Calculated properties

r2SCAN-L run on SeSiTh (I4/mmm) finished: volume = 23.7 Å³ per atom
r2SCAN run on CSi3 (P-3m1), +3% uniaxial strain parallel to [11-20] finished: volume = 15.0 Å³ per atom
PBEsol run on O9Sc4Sr3 (R3) finished: volume = 13.5 Å³ per atom
MACE-MPA-0 (machine-learned potential) run on PtTa (Pmma), -2% uniaxial strain parallel to [001] finished: volume = 16.3 Å³ per atom
r2SCAN+SOC run on NbRuTi (I4mm) finished: volume = 15.8 Å³ per atom
optB88-vdW run on CaRu2Ga3 (P6/mmm) finished: volume = 18.0 Å³ per atom
optB88-vdW run on indium monosulfide (R-3m) finished: volume = 27.1 Å³ per atom; vs experiment: InS (Pnnm): volume = 23.29 Å³/atom (diffraction)
PET-OMat-S (machine-learned potential) run on SnZn4Se5 (Imm2), +0.5% biaxial strain in the (001) plane finished: volume = 26.2 Å³ per atom
optB86b-vdW run on C2VW (P-6) finished: volume = 10.6 Å³ per atom
LDA run on NiPTe (P3m1) finished: volume = 16.9 Å³ per atom
PBEsol run on ordered Mg0.2Zn0.8Se (R3m) finished: volume = 23.1 Å³ per atom
MACE-MPA-0 (machine-learned potential) run on Mo4TaZr (F-43m) finished: volume = 17.6 Å³ per atom